DFT results

Mg6Zr2NbPb3 (C2/m, #12) by DFT-r2SCAN -> mean Zr-site bond distance (CN = 12) 3.128 Å
YGa (Cmcm, #63) by HSE03 -> atomic volume 24.1 Å^3/atom; vs expt.: volume = 23.79 Å³/atom (diffraction)
Ca5As5P3 (Cm) by rev-vdW-DF2 (remark: doubtful: it includes the strain energy of another functional's geometry) -> heat of formation -0.90 eV/atom
Sr3Mg2Cu2As4 (P-3m1) by DFT-PBEsol -> elastic-constant Debye temperature T_D 339.0 K
HfMo2NbN4 (Pmm2, #25) by DFT (LDA) -> atomic volume 10.1 Å^3/atom
InGa2SbAs2 (Cm, #8) by LMBJ -> electron band mass 0.05 m0
Ti2Pt2GeC (R3m, #160) by B3LYP -> computed lowest direct bandgap 1.714 eV
SrHe2TiF6 (Fm-3m, #225) by r2SCAN+D3(BJ) -> heat of formation -3.13 eV/atom
ZnPbF6 (R-3) by GW (G0W0 from r2SCAN) -> computed lowest direct bandgap 5.155 eV
In3Al2AsSb4 (R3m, #160), P = 1 GPa by HSE12 -> atomic volume 30.6 Å^3/atom
EuMgZnAl (F-43m, #216), P = 1.5 GPa by DFT-HSE06 -> computed band gap 0.00 eV
KPtO6I (P312, #149), under biaxial strain of -0.75% in the (11-20) plane by MACE-MPA-0+D3(BJ) (machine-learned potential) -> atomic volume 15.5 Å^3/atom
InGa2Al2P5 (I-4m2, #119) by DFT-PBEsol -> atomic volume 21.2 Å^3/atom
CrB-type YSi (Cmcm, #63), uniaxially strained by -1.5% along [010] by DFT-r2SCAN -> wavenumber of the lowest-lying optical phonon at the Brillouin zone centre (negative if imaginary) 155.3 cm^-1
Sc3Au2Zn (P4/mmm, #123) by DFT (LDA) -> heat of formation -0.70 eV/atom
AlScIn2N4 (P2/m, #10) by PET-OMAD-S (machine-learned potential) -> VRH shear modulus G 107.8 GPa, aggregate Young's modulus Y (VRH) 274.6 GPa, Poisson's ratio (Hill) 0.274, polycrystalline P-wave velocity 7.217 km/s, shear sound speed (polycrystalline) 4.029 km/s, elastic-constant Debye temperature T_D 597.3 K
Ir3RhIn4 (Im-3m) by TM -> heat of formation -0.22 eV/atom
CH4 (C2/c) by HSE06+D3 -> atomic volume 9.0 Å^3/atom
ZrNbGe (I4/mmm, #139) by DFT-HSE06 -> atomic volume 18.5 Å^3/atom
Zr2SSeTe2 (P3m1, #156), uniaxially strained by +0.5% along [11-20] by rev-vdW-DF2 -> atomic volume 27.5 Å^3/atom
Tl5P3S3 (Pmm2) by PET-OMat-S (machine-learned potential) -> atomic volume 29.9 Å^3/atom
Pb3Ge2Sn (Imm2) by DFT (LDA) (remark: without LO-TO splitting) -> highest-frequency Γ mode without LO–TO splitting 213 cm^-1
CsScTe2 (C2/c, #15) by DFT-HSE06 -> m_h* (harmonic average over directions) 1.172 m0
BiNbO4 (C2, #5), keeping the BiVO4 lattice by DFT-HSE06 -> computed lowest direct bandgap 4.835 eV, median energy of optical transitions 8.918 eV; vs expt.: unstrained BiNbO4 (P-1): band gap = 3.36 eV (powder, diffuse reflectance)